According to DFT-PBEsol, SnCoCu2S4 [Fmm2, No. 42] has a largest spin moment on one atom of 1.844 μB. At the PW91 level, AlCr2VO6 [R3, No. 146] (+1% (0001) biaxial strain) (remark: not the ground state) shows a largest spin moment on one atom of 2.905 μB. At the PBE+U level, Ni5CuO8 [R-3m, No. 166] shows a largest spin moment on one atom of 2.000 μB. According to DFT-PBE, Mn2LiGe3 [I4_1/amd, No. 141] has a largest spin moment on one atom of 2.670 μB. According to DFT-PBEsol, Ge2V2Te5 [P-3m1, No. 164] (P-3m1 ordering, 0% unlike pairs) has a largest spin moment on one atom of 2.422 μB. At the DFT-r2SCAN level, TlV2Sr3O8 [Aem2, No. 39] shows a largest spin moment on one atom of 0.780 μB. At the PBE+U level, MnCdS2 [P3m1, No. 156] (remark: not the ground state) shows a largest spin moment on one atom of 4.359 μB. According to DFT (LDA), Ge2VBiS5 [P3m1, No. 156] (P = 6 GPa) has a largest spin moment on one atom of 2.319 μB. At the DFT-r2SCAN level, K2B2MnO6 [R-3m, No. 166] shows a largest spin moment on one atom of 2.820 μB. According to DFT-PBE, Fe17Ca5Ge8 [Amm2, No. 38] has a largest spin moment on one atom of 2.350 μB. At the HSE03 level, WTi3O8 [P1, No. 1] shows a largest spin moment on one atom of 0.583 μB. According to HSEsol, CoMnOS [Cm, No. 8] has a largest spin moment on one atom of 4.429 μB. According to DFT-PBE, CrFe2CGe [Cmcm, No. 63] has a largest spin moment on one atom of 0.970 μB. At the DFT-r2SCAN level, GdNiSb [F-43m] shows a largest spin moment on one atom of 6.834 μB. According to DFT (LDA), MnGe4Se2Te3 [I4mm, No. 107] has a largest spin moment on one atom of 4.557 μB. According to HSEsol, Ru2CaBaO6 [Imm2, No. 44] (in the unit cell of BaSrRu2O6) has a largest spin moment on one atom of 1.150 μB. According to DFT-PBE, Ni12Li2As7 [P-6, No. 174] has a largest spin moment on one atom of 0.000 μB. Experimentally, NaVO2 (C2/m) has an ordered moment of 0.98 μB (powder, for V). According to DFT-PBEsol, NaVO2 [R-3m] (remark: not the ground state; doubtful) has a largest spin moment on one atom of 1.782 μB. In experiments on unstrained TaFePb2O6 (alloy, R3m), the ordered moment is 3.08 μB (for Fe, 10 K, neutron powder diffraction). At the DFT-PBEsol level, TaFePb2O6 [Fm-3m, No. 225] (uniaxial strain ε = +3% along [111]) (remark: not the ground state) shows a largest spin moment on one atom of 4.003 μB and a uniaxial stress, positive in tension of 6.028 GPa. In the lab, Ni (Fm-3m) shows an ordered moment of 0.6 μB (for Ni, reduced to saturation at 0 K). At the DFT-PBEsol level, Ni [Fm-3m] shows a largest spin moment on one atom of 0.591 μB. At the LDA+U level, a sheet of NiClI (-0.5% biaxial strain in its plane) shows a largest spin moment on one atom of 1.480 μB. At the DFT-PBE level, LaVO2S [P4/mmm] (remark: doubtful) shows a largest spin moment on one atom of 1.410 μB. According to DFT (LDA), Co3Zr2Ba2O8 [I4/mmm, No. 139] (remark: doubtful) has a largest spin moment on one atom of 1.223 μB. At the DFT-r2SCAN level, Cd3Ni7Sr2O14 [C2/m, No. 12] shows a largest spin moment on one atom of 0.940 μB.